First-principles data

* BST50 (BaSrTi$_{2}$O$_{6}$) in P4mm, -1.2% strain applied along the [100] axis: PBE0 calculated min. direct gap 4.612 eV; vs expt.: BaSrTi2O6 (alloy, Pm-3m): smallest direct gap = 3.96 eV (film, optical transmittance)
* Ti$_{2}$NbVO$_{8}$ in Cmm2: GGA-PBE (remark: doubtful: the average over energy may be far from the value at the Fermi level itself, and can even change the other way) DOS within ~0.4 eV of E$_{F}$ 0.383 states/eV per atom, spin polarisation near the Fermi level 79.23 %
* In$_{3}$GaSe$_{3}$S in P3m1, under biaxial strain of -3% in the (0001) plane: PBE+D3(BJ) (remark: without LO-TO splitting) highest Γ-point phonon frequency 292 1/cm
* ordered CsBr$_{0.5}$I$_{0.5}$ in P4/mmm: GGA-PBEsol elastic modulus C$_{33}$ 26.65 GPa, elastic modulus C$_{44}$ 2.49 GPa
* ordered GaP$_{0.75}$Sb$_{0.25}$ in Amm2: GGA-PBEsol calculated E$_{gap}$ 0.00 eV
* ordered In$_{0.5}$Al$_{0.5}$Sb in P$\bar{4}$m2: CHGNet 0.3.0 (machine-learned potential) cell volume per atom 33.3 Å³/atom
* beta-Si3N4 in P63/m, started as P63/m: HSE06@PBE calculated E$_{gap}$ 5.72 eV; vs expt.: Si3N4 (amorphous): band gap = 5.0 eV (stoichiometric)
* MgCd$_{2}$Te$_{3}$ in P3m1, +2.4% strain applied along the [11$\bar{2}$0] axis: GGA-PBEsol calculated E$_{gap}$ 0.91 eV